Q: What does r2SCAN+D3(BJ) give for In6TeSe2S3 in Cm (under uniaxial strain of -3.6% in the [100] direction, other dimensions fixed) (remark: doubtful: it includes the strain energy of another functional's geometry)?
A: The E_strain is 8.547 meV per atom.

Q: What does CHGNet 0.3.0+D3(BJ) (machine-learned potential) give for o-hafnium oxide in Pca2_1 (uniaxial strain ε = +3% along [100])?
A: The average volume per atom is 11.3 A^3/atom.
When unstrained HfO2 (P21/c) is measured, the volume is 11.53 Å³/atom (diffraction).

Q: What does PET-MAD-S 1.6+D3(BJ) (machine-learned potential) give for WMoSSe3 in P3m1 (-0.75% (0001) biaxial strain)?
A: The E_strain is 1.598 meV per atom and the average in-plane stress (tensile positive) is -1.768 GPa.

Q: What does LDA give for Ge3Si3N8 in R3 (+1.5% biaxial strain in the (0001) plane)?
A: The E_strain is 7.369 meV per atom and the average in-plane stress (tensile positive) is 7.731 GPa.

Task: estimate the RPBE result for Mg3FeSi2O8 in Pmc2_1.
Answer: highest spin magnetic moment among all atomic sites 3.639 μ_B

Task: estimate the MACE-MPA-0+D3(BJ) (machine-learned potential) result for In7N2P3As2 in Cm (-1.5% (010) biaxial strain).
Answer: E_strain 4.154 meV per atom and average in-plane stress (tensile positive) -1.925 GPa

Q: What does PBE give for PbAl2ZrO6 in R32?
A: The average volume per atom is 10.8 A^3/atom.

Task: estimate the vdW-DF2 result for PtCoNi2Si4 in Pm.
Answer: ΔE_f -0.28 eV/atom

Task: estimate the PET-OMat-S (machine-learned potential) result for TaWN2 in P4/mmm.
Answer: ΔE_f -0.35 eV/atom

Task: estimate the r2SCAN result for Cu2SnWO6 in R-3.
Answer: average volume per atom 11.0 A^3/atom

Task: estimate the PET-OMAD-S+D3(BJ) (machine-learned potential) result for Mo4S3Se2Te3 in Pm (+3% (001) biaxial strain).
Answer: E_strain 20.67 meV per atom and average in-plane stress (tensile positive) 5.464 GPa

Q: What does PET-MAD-S 1.6 (machine-learned potential) give for Ga2NSb in R3m?
A: The average volume per atom is 19.2 A^3/atom.

Task: estimate the PBEsol result for InGaNAs in Pm.
Answer: smallest first-neighbour distance of gallium 1.980 Å and longest Ga bond length in the first coordination shell 2.133 Å

Q: What does r2SCAN give for AgNiIn2 in Pmm2 (under 16 GPa pressure)?
A: The lattice parameter a is 2.966 Å, the cell length b is 4.118 Å, the c-axis lattice parameter is 5.259 Å, the density is 10.24 g/cc and the mean nearest-neighbor separation is 2.671 Å.

Q: What does PBE give for Y2GaAs3 in P-6m2 (remark: doubtful: it includes the strain energy of another functional's geometry)?
A: The ΔE_f is -0.82 eV/atom.

Q: What does PBEsol give for BaSrZr2O6 in P4/mmm (-2% (001) biaxial strain)?
A: The average volume per atom is 14.0 A^3/atom.

Task: estimate the HSE06 result for SrPbZrTiO6 in Pmm2 (uniaxial strain ε = +3% along [001]).
Answer: calculated E_g (direct) 4.359 eV

Q: What does LDA give for W2IrPt in Pmm2 (-0.75% biaxial strain in the (100) plane)?
A: The calculated VBM–CBM gap is 0.00 eV.

Task: estimate the LDA result for alpha-PbO in P4/nmm (+1.5% biaxial strain in the (001) plane).
Answer: softest optical mode frequency at q = 0 (negative if unstable) 85.37 1/cm

Q: What does HSE06@PBE give for BaPbSn2O6 in P4/mmm (uniaxial strain ε = -1% along [110])?
A: The calculated VBM–CBM gap is 2.41 eV.

Task: estimate the PBE result for a sheet of TiS2 (on the lattice of TiSe2).
Answer: VBM depth below vacuum 6.12 eV

Task: estimate the PBE result for TiSiC2 in P63mc (+1% biaxial strain in the (0001) plane).
Answer: lattice parameter a 3.270 Å, c-axis lattice parameter 10.33 Å, density 3.473 g/cc, mean nearest-neighbor separation 1.930 Å, smallest first-neighbour distance of carbon 1.884 Å and longest C bond length in the first coordination shell 2.121 Å

Task: estimate the PBEsol result for NbSiP in P4/nmm (remark: without LO-TO splitting).
Answer: highest optical phonon frequency at Γ 474 1/cm

Q: What does mBJ give for InVO4 in I41/a (-0.75% uniaxial strain along [110])?
A: The calculated E_g (direct) is 2.822 eV.